L12 Co3Ti (Pm-3m) by r2SCAN (remark: doubtful) → density of electronic states g(E) within roughly 0.2 eV on either side of the Fermi level 0.835 states/eV per atom, mean Fermi velocity ⟨vF⟩ 2.806 10⁵ m/s, spin polarization near the Fermi level -92.13 %, polycrystalline shear modulus in the Voigt-Reuss-Hill approximation 60.49 GPa, polycrystalline Young's modulus (Hill) 164.9 GPa, C11 220.2 GPa
tetragonal chromium tantalum fluoride (CrTaF6) (P4/mmm), ordered P4/mmm structure with 33% unlike-atom pairs by r2SCAN → calculated Eg 0.0 eV
tetragonal SiO2 (I-42d), at a pressure of 6 GPa by LDA (remark: doubtful) → harmonic average of the effective mass of holes over crystal directions 5.133 mₑ
cubic intermetallic MnNi2Li (Fm-3m) by RPA@PBEsol (remark: doubtful: it includes the strain energy of another functional's geometry) → E_f 0.0 eV atom⁻¹
monoclinic ordered W0.5Mo0.5VSe4 (Cm), ε_biax = -2.4% in the (100) plane by r2SCAN+D3(BJ) → cell volume per atom 19 A^3/atom
tetragonal MgB2GeN4 (I-42m) by r2SCAN → C33 479.2 GPa, C44 177.7 GPa, ν_VRH 0.248, vL (polycrystal) 10.34 km/s, transverse acoustic velocity vT in polycrystalline form 5.982 km/s, elastic-constant Debye temperature TD 969.3 K
Pd4Ge (P-1) by PBEsol → lattice constant a 5.224 angstrom, lattice constant b 5.268 angstrom, c lattice constant 6.495 angstrom, density 11.36 g/cm3, avg. NN distance rNN 2.494 angstrom
triclinic intermetallic RuCo3NiAg3 (P1), ordered P1 structure with 43% unlike-atom pairs by PBEsol → E_f 0.3 eV atom⁻¹
tetragonal GaAgGeSe4 (I-4) by HSE06 → electron band mass 0.19 mₑ
hexagonal ruthenium boride (Ru2B3) (P6_3/mmc), ε_biax = +1% in the (11-20) plane by OFR2 → cell volume per atom 9 A^3/atom; vs lab value: unstrained Ru2B3 (P63/mmc): volume = 9.36 Å³/atom (diffraction)
orthorhombic intermetallic BaIr2Ga5 (Immm), shear strain of +1.5% between the [001] and [100] directions by r2SCAN → density of electronic states g(E) within roughly 0.2 eV on either side of the Fermi level 0.394 states/eV per atom, elastic strain energy 0.373 meV per atom, shearing stress (τ) 0.394 GPa
rhombohedral C12H12CrO6 (R3), at a pressure of 1 GPa by RS-DDH → calculated minimum direct energy gap 5.804 eV
rhombohedral titanium hafnium vanadium nitride (Ti2HfVN4) (R3m) by PBEsol → density of electronic states g(E) within roughly 0.2 eV on either side of the Fermi level 0.490 states/eV per atom
TaCu2Al5 (I4/mmm) by HSE06 → calculated Eg 0.0 eV
cubic thallium vanadium nitride (TlVN2) (Fd-3m) by SG4 → electron band mass 0.22 mₑ
U2BiN2 (I4/mmm), +2.4% biaxial strain in the (001) plane by WC → magnetic moment per atom 0.6 μB per atom
tetragonal chromium cobalt copper nitride (CrCo2CuN) (P4/mmm), lattice parameters set to CrCo2PdN values by PBEsol → avg. NN distance rNN 2.036 angstrom, mean distance d_avg of the 12 nearest atoms from the Cu site 2.662 angstrom
LuNiF5 (C2/c) by PBEsol → E_f -2.9 eV atom⁻¹
tetragonal intermetallic SmMn2Sn2 (I4/mmm) by r2SCAN → magnetic moment per atom 1.2 μB per atom
Cs2Rb2Cu2PAs (Pm) by r2SCAN → electron band mass 0.40 mₑ
monoclinic intermetallic Au7In2Ga2 (C2/m), ε_biax = -0.5% in the (001) plane by PBEsol → calculated Eg 0.0 eV
Au (Fm-3m), -1.5% biaxial strain in the (111) plane by PBEsol → density of electronic states g(E) within roughly 0.2 eV on either side of the Fermi level 0.283 states/eV per atom, mean Fermi velocity ⟨vF⟩ 13.45 10⁵ m/s, average in-plane normal stress (+ tensile, − compressive) -3.108 GPa
Zr3TiSb2As2 (P3m1), P3m1 order with 20% unlike pairs by BLYP → density of electronic states g(E) within roughly 0.4 eV on either side of the Fermi level 0.416 states/eV per atom
tetragonal cobalt platinum nickel silicide (CoPtNi2Si4) (I4mm) by PBEsol → wavenumber of the lowest-lying optical phonon at the Brillouin zone centre (negative if imaginary) 82.42 1/cm